1. SnMg2SiN4 (space group I-42m), at a pressure of 20 GPa: PBEsol average volume per atom 10.9 A^3/atom
2. NbO (space group Pm-3m), uniaxial strain ε = -0.5% along [111]: PET-OMat-S (machine-learned potential) average volume per atom 12.9 A^3/atom [expt.: unstrained NbO (Pm-3m): volume = 12.44 Å³/atom (diffraction)]
3. HfAl2 (space group P6/mmm): r2SCAN average volume per atom 17.4 A^3/atom
4. Mg3Zn3Se5Te (space group P3m1): PET-OMAD-S (machine-learned potential) average volume per atom 25.2 A^3/atom
5. Al2Sr2Si2P3N3 (space group P1): r2SCAN average volume per atom 16.9 A^3/atom
6. PtRb2P2 (space group Cmcm): PBEsol average volume per atom 28.2 A^3/atom
7. Ti2BN (space group Cmcm): HSE06 average volume per atom 9.9 A^3/atom
8. CaGeO3 perovskite (space group Pnma), -0.5% uniaxial strain along [001]: r2SCAN average volume per atom 10.3 A^3/atom [expt.: unstrained CaGeO3 (Pnma): volume = 10.32 Å³/atom (diffraction)]